Simulation summary

| formula | symmetry | system | method | remark | result | lab value |
|---|---|---|---|---|---|---|
| ordered ReSe0.5Te1.5 | #156 | - | rSCAN | - | total magnetic moment per atom 0.30 Bohr magnetons per atom | - |
| W$_{2}$MoReS$_{8}$ | Pmm2, #25 | - | r2SCAN | - | near-Fermi-level density of states (DOS, window half-width ≈ 0.4 eV) 0.220 states/eV per atom | - |
| ordered HfSi$_{0.5}$Ge$_{1.5}$N$_{4}$ | Cm, #8 | - | HSE06@PBE | - | calculated band gap 2.35 eV | - |
| NbSn$_{2}$STe$_{4}$Se | - | sheet | revPBE | doubtful: it includes the strain energy of another functional's geometry | E$_{form}$ -0.29 eV atom⁻¹ | - |
| BiSbSTe$_{2}$ | - | sheet, -0.5% in-plane biaxial strain | TPSS | - | ionisation energy 5.21 eV | - |
| Li$_{2}$NbSbO$_{6}$ | R$\bar{3}$, #148 | - | SevenNet-l3i5 (machine-learned potential) | - | incompressibility 143 GPa | - |
| alpha-aluminum trihydride | - | +1% axial strain in the [0001] direction | PBE | - | lowest Γ-point phonon frequency excluding acoustic modes (imaginary reported as negative) 306.5 1/cm | - |
| TlAg$_{3}$Se$_{2}$ | C2/m, #12 | - | PBE | - | conduction-band effective mass 0.22 m_e | - |
| lanthanum hexaboride | Pm$\bar{3}$m, #221 | -1.5% axial strain in the [001] direction | optB88-vdW | - | near-Fermi-level density of states (DOS, window half-width ≈ 0.2 eV) 0.119 states/eV per atom; E$_{strain}$ 3.381 meV atom⁻¹; longitudinal stress in uniaxial tension (+) or compression (−) -7.128 GPa | - |
| InGa$_{2}$P$_{2}$As | P3m1, #156 | - | r2SCAN | without LO-TO splitting | top zone-centre optical mode 360 1/cm | - |
| Ba$_{2}$HfTe$_{4}$ | I4/mmm, #139 | - | PBEsol | - | atomic volume 37.0 A^3/atom | - |
| Zn$_{3}$S$_{2}$Se | Cm, #8 | -1.6% axial strain in the [100] direction | r2SCAN | - | hole effective mass (harmonic mean over directions) 0.422 m_e; E$_{strain}$ 1.561 meV atom⁻¹; longitudinal stress in uniaxial tension (+) or compression (−) -1.453 GPa | - |
| LiSrP | P$\bar{6}$2m, #189 | in the LiBaP lattice | GW (G0W0@PBE) | - | calculated lowest direct band-gap energy E$_{dir}$ 2.192 eV | - |
| PbCdSeTe | R3m | at 1.5 GPa | r2SCAN | - | a-axis lattice constant 4.292 angstrom; unit-cell parameter c 21.00 angstrom; crystallographic density D$_{x}$ 7.823 g/cc; mean nearest-neighbor separation 2.960 angstrom; shortest Se–neighbor distance in the first coordination shell 2.872 angstrom; first-shell Se bond distance (max.) 3.074 angstrom | - |
| Fe4Co3Pd | Cmmm | - | r2SCAN | - | atomic volume 12.1 A^3/atom | - |
| gallium monosulfide | R$\bar{3}$m, #166 | - | r2SCAN | doubtful: it includes the strain energy of another functional's geometry | E$_{form}$ -0.79 eV atom⁻¹ | GaS (P63/mmc): formation enthalpy = -209.3 kJ/mol (298 K) |
| YNi3 | Pm-3m | - | r2SCAN | - | incompressibility 130 GPa | - |
| rhombohedral BaTiO3 | R3m | +2% uniaxial strain along [0001] | PBE | without LO-TO splitting | top zone-centre optical mode 563 1/cm | unstrained BaTiO3 (R3m): highest zone-centre phonon = 522 cm⁻¹ (single crystal, Raman scattering) |
| L12 LaPb$_{3}$ | - | -1% (001) biaxial strain | PET-OMAD-S (machine-learned potential) | - | atomic volume 29.4 A^3/atom | unstrained LaPb3 (Pm-3m): volume = 29.52 Å³/atom (diffraction) |
| manganese selenogallate | I$\bar{4}$2m, #121 | - | PBEsol | not the ground state | total magnetic moment per atom 0.71 Bohr magnetons per atom | - |
| ordered Cd$_{0.5}$Zn$_{0.5}$O | P3m1, #156 | - | PET-OMat-S (machine-learned potential) | without LO-TO splitting | top zone-centre optical mode 511 1/cm | - |
| LuScTa$_{2}$Se$_{8}$ | Cm, #8 | +1.5% (010) biaxial strain | PBE | - | a-axis lattice constant 19.59 angstrom; lattice parameter b 4.975 angstrom; unit-cell parameter c 6.956 angstrom; crystallographic density D$_{x}$ 5.954 g/cc; mean nearest-neighbor separation 2.528 angstrom; shortest Se–neighbor distance in the first coordination shell 2.342 angstrom | - |
| SnS2 | - | sheet, on the lattice of PtS2 | HSE06@PBE | - | ionisation energy 7.08 eV | - |
| AlCr2NbS6 | R3 | - | PET-OMat-S (machine-learned potential) | - | incompressibility 73 GPa | - |
| InCrBr3 | P21/c | - | rev-vdW-DF2 | - | largest single-site spin moment (m$_{max}$) 3.643 Bohr magnetons | - |
| MgCoGeO$_{4}$ | Pnma, #62 | - | r2SCAN | - | total magnetic moment per atom 0.00 Bohr magnetons per atom | - |
| alpha-trisilicon tetranitride | - | - | HSE06@PBE | - | calculated band gap 6.13 eV | optical gap = 5.6 eV (powder, diffuse reflectance edge) |
| zinc blende aluminum monophosphide | - | -1% (110) biaxial strain | PET-OMat-S (machine-learned potential) | - | E$_{strain}$ 2.180 meV atom⁻¹; mean biaxial stress (tension positive) -1.706 GPa | - |
| CaCd$_{2}$As$_{2}$ | P$\bar{3}$m1, #164 | -1% (0001) biaxial strain | PBEsol+D3 | - | conduction-band effective mass 0.05 m_e | - |
| ceria (ceric oxide) | Fm$\bar{3}$m, #225 | +2% axial strain in the [110] direction | PBE | - | E$_{strain}$ 2.416 meV atom⁻¹; longitudinal stress in uniaxial tension (+) or compression (−) 2.888 GPa | - |
| ordered Hf$_{0.5}$Zr$_{0.5}$N | P3m1, #156 | pressurized to 6 GPa | PBEsol | - | calculated band gap 0.00 eV | - |
| ZnAlPS | R3m, #160 | - | LDA | - | hole effective mass (harmonic mean over directions) 0.362 m_e | - |